rev-vdW-DF2 predicts that rhodium substituting for tungsten in tungsten diphosphide in C2/m, monoclinic (site fraction 1/12) (remark: doubtful: it includes the strain energy of another functional's geometry) has a substitution energy of 0.40 eV.
GGA-PBEsol gives Ba2UMnS2O4 in I4/mmm a formation enthalpy of -2.33 eV per atom.
r²SCAN+D3(BJ) predicts that Al2 Ga4 S3 Te3 in Cm, monoclinic has a mh* (harmonic average over directions) of 0.576 m₀.
HSE predicts that EuVO4 in I41/a has a magnetic moment per atom of 1.00 μB per atom.
r²SCAN predicts that the (110) face of chalcopyrite-ordered InGaAs2 (t_film = 8.3 Å) has a surface energy γ of 0.63 J m⁻².
TM gives a thin film exposing the (100) face of Ag5 Au4 In1 (around 7 Å in thickness, indices relative to the ordered structure's axes) (remark: doubtful) an average DOS within approximately ±0.2 eV of the Fermi level of 0.226 states/eV per atom.
mBEEF predicts that the (110) face of Ir1 Mn1 Ti1 Zn1 in F-43m, cubic (t_film = 4.2 Å) (remark: doubtful) has a work function of 4.24 eV.
GGA-PBEsol predicts that the (001) face of Ba1 Pd1 Sn1 in P213, cubic (t_film = 3.5 Å) (remark: doubtful) has an average DOS within approximately ±0.2 eV of the Fermi level of 0.930 states/eV per atom.
PBEsol+DMFT gives the (100) face of triclinic copper(II) tungstate (t_film = 13.9 Å) (remark: not the ground state) a largest paramagnetic-state d-shell local moment at long times of 0.946 μB and a largest equal-time local magnetic moment of any d shell of 0.995 μB.
GGA-PBEsol gives As2 Pd7 Zr1 in I4/mmm, tetragonal an average DOS within approximately ±0.4 eV of the Fermi level of 0.429 states/eV per atom.
r²SCAN+SOC predicts that the (010) face of Cu1 La2 Mg4 Pt1 in Amm2, orthorhombic (t_film = 8.7 Å) (remark: doubtful) has an average DOS within approximately ±0.2 eV of the Fermi level of 0.649 states/eV per atom.
r²SCAN predicts that the (110) face of Ag3 Ga2 Sr1 in C2/m, monoclinic (t_film = 4.1 Å) has a ⟨dNN⟩ of 2.715 angstrom, an extent of the slab's atomic coordinates along the surface normal of 2.840 angstrom and a minimum distance between any two atoms of 2.596 angstrom.
r²SCAN predicts that Nb2 O8 Ti1 V1 in Imm2, orthorhombic has an average DOS within approximately ±0.4 eV of the Fermi level of 0.337 states/eV per atom, a spin polarization near EF of 70.00 % and a largest atomic spin magnetic moment of 1.869 μB.
GGA-PBEsol predicts that Co1 Ni2 Pd1 in P-6m2, hexagonal has a lowest Γ-point phonon frequency excluding acoustic modes (imaginary reported as negative) of 76.35 cm-1.
HISS predicts that As1 Ga2 In3 Sb4 in Imm2, orthorhombic has an electron effective mass of 0.03 m₀.
MACE-MPA-0+D3(BJ) (machine-learned potential) gives InGaSe2 in C2/m a Voigt–Reuss–Hill shear modulus of 16.93 GPa, a Hill Young's modulus EH of 43.47 GPa and a polycrystalline Poisson's ratio ν (Hill average) of 0.283.
GGA-PBEsol predicts that the (110) face of arsenopyrite-type FeAsSe (t_film = 11.8 Å) (remark: doubtful) has a CBM depth below vacuum of 4.80 eV.
GGA-PBEsol gives Al6 Pt1 Sr1 in P4/mmm, tetragonal (remark: doubtful) an average DOS within approximately ±0.4 eV of the Fermi level of 0.279 states/eV per atom.
Measurements on Fe1 Sb2 Y6 (P-62m) find a = 8.158, c = 4.193 Å (diffraction). GGA-PBEsol predicts that Fe1 Sb2 Y6 in P-62m, hexagonal has a lattice parameter a of 8.117 angstrom and a cell length c of 4.084 angstrom.
TASK gives the (100) face of Al3 Cu7 in C2/m, monoclinic (t_film = 6.4 Å) a work function of 4.27 eV.
HISS+SOC gives the (100) face of copper indium telluride in Pmn21, orthorhombic (t_film = 11.0 Å) (remark: doubtful: it includes the strain energy of another functional's geometry) a surface energy γ of 0.29 J m⁻².
HISS gives neutral oxygen at an interstitial site in Ba1 Sr2 Zn1 in C2/m, monoclinic (32-atom supercell) an average DOS within approximately ±0.4 eV of the Fermi level of 0.794 states/eV per atom.
PBEsol+DMFT gives a two-dimensional crystal of titanium ditelluride in P63mc, hexagonal (1-layer slab) a largest paramagnetic-state d-shell local moment at long times of 0.115 μB, a largest equal-time local magnetic moment of any d shell of 1.532 μB and a quasi-particle mass in units of the bare band mass of 1.164.
r²SCAN+D3(BJ) gives Ga substituting for Sn in TaSn2S4Se2 in P-3m1 (1 in 8) a lattice parameter a of 3.592 angstrom, a cell length c of 18.10 angstrom, a mean distance between the dopant and its 6 nearest neighbours of 2.532 angstrom and a volume change per atom of -1.596 %.